DFT results

AlIn₅P₄As₂ in P3m1; r²SCAN; softest optical mode frequency at q = 0 (negative if unstable): 30.07 cm⁻¹; orientation-averaged phonon thermal conductivity at 300 K: 13.93 W/mK; phonon thermal conductivity κph in the plane normal to c at 300 K: 16.45 W/mK; mean κ_lat of the monoisotopic crystal at T = 300 K: 13.95 W/mK
ordered Cd₀.₄Zn₀.₆Te in R3m; HSE06; theoretical lowest direct bandgap: 1.709 eV; vs lab value: Cd0.4Zn0.6Te (alloy, zincblende, F-43m): optical gap = 1.7 eV (film, direct, thermally evaporated, annealed at 400 C in Ar, UV-VIS-NIR spectroscopy)
ordered Si₀.₅Ge₀.₅ in P3m1, (0001)-plane biaxial strain: +1.5%; GFN1-xTB (tight binding) (remark: without LO-TO splitting); highest Γ-point phonon frequency: 327 cm⁻¹; vs lab value: Si0.5Ge0.5 (diamond-type random alloy, Fd-3m): highest zone-centre phonon = 490 cm⁻¹ (film, 300 K, Raman scattering)
Pt₂Pd₄Ge₃ in Amm2; BEEF-vdW; formation energy per atom: -0.48 eV atom⁻¹
chalcopyrite magnesium germanium arsenide; rev-vdW-DF2 (remark: doubtful: it includes the strain energy of another functional's geometry); formation energy per atom: -0.25 eV atom⁻¹
ordered In₀.₅Ga₀.₅P in R3m, at the lattice parameters of InGaAs₂; PET-OMat-S (machine-learned potential) (remark: without LO-TO splitting); highest Γ-point phonon frequency: 305 cm⁻¹; vs lab value: unstrained In0.5Ga0.5P (alloy, F-43m): highest zone-centre phonon = 372 cm⁻¹ (infrared transmission)
ZnMg₃O in Pm3̄m; HSE06; N(E) within ~0.2 eV of EF: 0.182 states/eV per atom; elastic tensor component C11: 64.31 GPa; elastic tensor component C12: 76.69 GPa; elastic tensor component C44: 69.39 GPa
GaMn₂Ge in Fm3̄m; r²SCAN; ρ_calc: 7.107 g/cm^3; average nearest-neighbour interatomic distance: 2.675 angstrom; a-axis lattice constant: 6.177 angstrom; ⟨d⟩ from the Mn site to its 8 NNs: 2.675 angstrom
Li₂ThSr₂S₅ in C2/m; SG4; K0: 51 GPa
GaSnNaF₆ in P312; HSE06; theoretical bandgap: 4.98 eV
hexagonal Mn3Ge in P63/mmc; PBEsol+SOC; net magnetization: 2.24 μ_B/atom; vs lab value: Mn3Ge (D0_22, I4/mmm): saturation moment per atom = 0.23 μB (298 K, composition Mn3.4Ge)
Y6InBiO2 in Fm-3m; HSE06; theoretical bandgap: 0.00 eV
Al2BAs3 in I-4m2, +1.5% biaxial strain in the (001) plane, other dimensions held; SCAN+rVV10; strain energy: 5.324 meV/atom; ⟨σ∥⟩ (tension positive): 2.836 GPa
ordered Sr₀.₅Ca₀.₅TiN₂ in P4mm; GGA-PBEsol (remark: without LO-TO splitting); highest Γ-point phonon frequency: 822 cm⁻¹
barium molybdate in Cmcm; GGA-PBEsol; K0: 40 GPa; vs lab value: BaMoO4 (scheelite, I41/a): bulk modulus = 56 GPa (high-pressure synchrotron powder X-ray diffraction)
Sr2MnSO6 in Fm-3m; GGA-PBEsol (remark: not the ground state); net magnetization: 0.50 μ_B/atom